When CsScC2S6 in R-3 is calculated with WC, the m_e* is 0.69 m_0. We ran PET-MAD-S 1.6+D3(BJ) (machine-learned potential) on Bi4As2S3 in P-3m1 and found that its G_VRH is 23.22 GPa, its Hill-averaged Young's modulus is 59.41 GPa, its C11 is 92.62 GPa, its C12 is 30.54 GPa, its C13 is 31.00 GPa and its C33 is 50.64 GPa. We ran MACE-MPA-0 (machine-learned potential) on MgLaNiSi2 in I-4m2 and found that its mean atomic volume is 19 Å³/atom. When Ag2TiCl6 in R-3 is calculated with GGA-PBEsol, the C33 is 39.33 GPa, the C44 is 7.33 GPa, the Poisson's ratio ν_H in the Hill approximation is 0.327, the speed of sound (longitudinal, polycrystalline) is 2.648 km s⁻¹, the v_t (polycrystal) is 1.344 km s⁻¹ and the Debye temperature derived from elastic moduli is 158.3 K. We ran HSE on Ru3As7P5 in P1 and found that its calculated bandgap energy is 1.5 eV. We ran MS-B86bl on TiSiO4 in I-4 (+3% (001) biaxial strain) and found that its elastic strain energy is 9.707 meV/atom and its average in-plane stress (tensile positive) is 2.605 GPa. We ran r²SCAN on BaSrBiAsO6 in R3 and found that its lowest q = 0 optical phonon frequency ν_opt (minus sign if imaginary) is 45.18 cm^-1. We ran PET-OMat-S (machine-learned potential) on Pb4GeTe5 in Immm and found that its mean atomic volume is 34 Å³/atom. We ran GGA-PBEsol on BaAsO3 in R3m and found that its mean atomic volume is 17 Å³/atom. We ran PET-OMAD-S (machine-learned potential) on In2AlBAs4 in Amm2 (at 1 gigapascals) and found that its mean atomic volume is 22 Å³/atom. When MgZn3Te4 (alloy, F-43m) is measured, the band gap is 2.4 eV (UV-vis-NIR transmittance). When MgZn3Te4 in Pm is calculated with HSEsol+SOC, the calculated minimum direct energy gap is 1.858 eV. We ran DFT-LDA on BiTe3 in P4/mmm (remark: without LO-TO splitting) and found that its highest phonon wavenumber at q = 0 (without LO–TO splitting) is 152 cm^-1. We ran GGA-PBEsol on Hf2MnVPt4 in Cmmm (on the lattice of Mo2MnVPt4) (remark: without LO-TO splitting) and found that its highest phonon wavenumber at q = 0 (without LO–TO splitting) is 292 cm^-1. We ran LAK on Sn2As2STe4 in P-3m1 (remark: doubtful: it includes the strain energy of another functional's geometry) and found that its ΔH_f is 0.0 eV/atom. When Ca3MgRh4N4 in I-42m is calculated with HSE, the calculated bandgap energy is 0.0 eV. We ran HSE on Sc5Co4Ni in P4/mmm (uniaxial [100] strain of +2.4%) (remark: doubtful: the cells may be in different spin or electronic states, so their differences needn't come from the stated change) and found that its electronic density of states near the Fermi level (within about 0.2 eV) is 0.369 states/eV per atom, its spin polarization ratio near the Fermi energy is 4.83 %, its maximum local spin moment is 1.515 μ_B and its elastic strain energy is 5.571 meV/atom.